First-principles data

Experimentally, Mg(OH)2 (P-3m1) has a density of 2.37 g/cm³ (brucite, 298 K).
Q: What does HSE06+D3 give for brucite Mg(OH)2 [P-3m1]?
A: The calculated direct gap Eg^dir is 6.56 eV, the D_calc is 2.51 g/cm^3 and the decomposition energy ΔEd (compound minus competing phases) is -5 meV per atom.

Task: estimate the DFT (r2SCAN) result for CsNaO [P21/c].
Answer: D_calc 4.09 g/cm^3, decomposition energy ΔEd (compound minus competing phases) 33 meV per atom and atomization energy per atom 2.74 eV per atom

Q: What does PBEsol, with HSE06's band energies give for antifluorite Li2Te (carriers: holes)?
A: The μh (best axis, full matrix elements) is 48 cm2/V·s, the hole weighted mobility μw (mobility × DOS mass^(3/2)) is 56 cm2/V·s, the hole transport lifetime τtr is 19 fs, the p-type Seebeck coefficient magnitude predicted by that model for 10¹⁸ carriers/cm³ is 450 uV/K, the relative contribution of acoustic modes to the resistivity of holes, to the nearest 5% is 5 % and the HSE06 valence-band density-of-states mass is 1.10 m₀.

Task: estimate the DFT (r2SCAN) result for monoclinic ordered Ga0.2Al0.8SbO4 [C2/m].
Answer: cell volume per atom 10.3 A^3/atom

Task: estimate the DFT (r2SCAN) result for trigonal LaTiTaO6 [P321].
Answer: calculated bandgap energy 3.45 eV

Task: estimate the DFT (r2SCAN) result for tetragonal Tl2CdSnSe4 [I-42m].
Answer: optical dielectric constant calculated with r2SCAN 8.49

As measured, Sc3RhC4 (C2/m) has a volume of 11.55 Å³/atom (diffraction).
Q: What does r²SCAN+rVV10 give for Sc3RhC4 [Immm]?
A: The cell volume per atom is 11.5 A^3/atom.

Task: estimate the r²SCAN+rVV10 result for monoclinic Nb3AsTeI5 [Pm].
Answer: net magnetic moment μ 0.00 μB/atom